Compound, Symmetry, System, Functional, Remark, Result, observed
Hf3InP, Cmcm, +2.4% uniaxial strain along [010], HSE06, -, calculated energy gap 0.0 eV, -
SbAsTe3, "C2/m, #12", -, HSE06+D3(BJ), doubtful: the gap is so narrow that the bands may be crossed or inverted, calculated min. direct gap 0.134 eV, -
CsCl-type CoSi, "Pm-3m, #221", -1% uniaxial strain along [111], PBEsol, -, total magnetic moment per atom 0.2 Bohr magnetons per atom, -
YBiCu2Te4, "P2/m, #10", -, PBEsol, -, optical absorption threshold at 10 per micron 1.562 eV; reflectance (589 nm) 53.33 %; n at 589 nm 5.552; Im(ñ) at 589 nm 2.157; n at 193 nm 1.302; Im(ñ) at 193 nm 1.997, -
Zn2GaAl, "Pmma, #51", -, LDA, -, calculated energy gap 0.0 eV, -
RuWO5, "Amm2, #38", -, r2SCAN, -, lattice parameter a 3.736 angstrom; lattice constant b 3.922 angstrom; unit cell dimension c 12.35 angstrom; ρ 6.696 g/cc; mean distance to the closest neighbouring atom 1.882 angstrom; shortest center-to-vertex distance in the Ru coordination polyhedron 1.868 angstrom, -
Sr2MnNbO6, I4/m, -, PBEsol, -, calculated energy gap 0.0 eV, -
Sc2Mo2BC2, "P1, #1", -, r2SCAN+SOC, -, calculated energy gap 0.0 eV, -
BaCr2O5, "Pmmn, #59", +3% uniaxial strain along [001], HISS, -, calculated min. direct gap 3.871 eV, -
Ta5Ga6, "Cmmm, #65", -, N12, -, density of electronic states g(E) within roughly 0.4 eV on either side of the Fermi level 0.457 states/eV per atom, -
Ti4NO, I41md, -, HSE06, -, calculated energy gap 0.0 eV, -
Ag3Rh3Co6Al4, "Cm, #8", -, r2SCAN, -, mean atomic volume 13 A^3/atom, -
LaCdIn5, "P4/mmm, #123", -, r2SCAN, -, ρ 7.210 g/cc; mean distance to the closest neighbouring atom 3.070 angstrom; lattice parameter a 4.993 angstrom; unit cell dimension c 7.626 angstrom; average Cd-site bond length (8 nearest neighbors) 2.963 angstrom, -
Co2RhNi2Al5, "P4mm, #99", -, AM05+SOC, doubtful, density of electronic states g(E) within roughly 0.2 eV on either side of the Fermi level 0.560 states/eV per atom; largest on-site spin moment 0.261 μB, -
Cd3GeS3Te, "Amm2, #38", -, HSE06, -, calculated energy gap 1.5 eV, -
GeTe2, "P4_12_12, #92", -, r2SCAN-L, -, enthalpy of formation 0.0 eV per atom, -
Cs2PbTe2, "Ibam, #72", -, GW (G0W0 from r2SCAN), -, calculated energy gap 2.6 eV, -
Zn2SnPbW2O12, "P-3, #147", -, M11, -, calculated energy gap 8.0 eV, -
CaInSn, "P6_3/mmc, #194", -, r2SCAN-L, doubtful, density of electronic states g(E) within roughly 0.2 eV on either side of the Fermi level 0.338 states/eV per atom, -
In5P2As3, I-4m2, -, revPBE0, "doubtful: the k-mesh, or the interpolation on it, may be too coarse", calculated min. direct gap 1.246 eV, "In5P2As3 (alloy, F-43m): band gap 0.79 eV (film, 77 K, photoluminescence)"
ScZr3Co8, "R3m, #160", -, vdW-DF3-opt1, -, density of electronic states g(E) within roughly 0.4 eV on either side of the Fermi level 1.256 states/eV per atom, -
In5NP2As2, R3m, -, PET-OMAD-S (machine-learned potential), -, second-order elastic constant C44 24.04 GPa; Hill-averaged Poisson ratio 0.314; HV (empirical estimate) 4.163 GPa; polycrystalline P-wave velocity 4.322 km/s; vt (polycrystal) 2.250 km/s; Debye temperature from elastic constants 258.5 K, -
Mn3Fe3Co2Pt2, P4mm, -, PET-OMat-S (machine-learned potential), -, lowest q = 0 optical phonon frequency ν_opt (minus sign if imaginary) 57.12 cm-1, -
TaPt6Pb, "Amm2, #38", -, PBEsol, -, enthalpy of formation -0.4 eV per atom, -
MgCuAgI4, "Aem2, #39", -, r2SCAN, -, enthalpy of formation -0.8 eV per atom, -
Mg4SSe3, "Amm2, #38", +1.2% biaxial strain in the (001) plane, GLLB-SC, -, directionally averaged hole effective mass (harmonic mean) 0.783 m0, -
Hf3Mn2Ag, "P4/mmm, #123", at 15 GPa, vdW-DF2, -, mean atomic volume 17 A^3/atom, -
Ru2IrO6, "P-3m1, #164", -1.6% biaxial strain in the (0001) plane, HSE06, -, density of electronic states g(E) within roughly 0.2 eV on either side of the Fermi level 0.275 states/eV per atom, -
Au2HgGeTe2S2, C2, -, HSE06, -, calculated energy gap 0.5 eV, -
LuOs2Ge2, "I4/mmm, #139", -, PBEsol, -, mean atomic volume 17 A^3/atom, -
La4InGaN2, P-6m2, -, PBEsol, -, mean atomic volume 24 A^3/atom, -
Hf3Pt2FeAl3, "P-62m, #189", -, PBEsol, -, lowest q = 0 optical phonon frequency ν_opt (minus sign if imaginary) 98.40 cm-1, -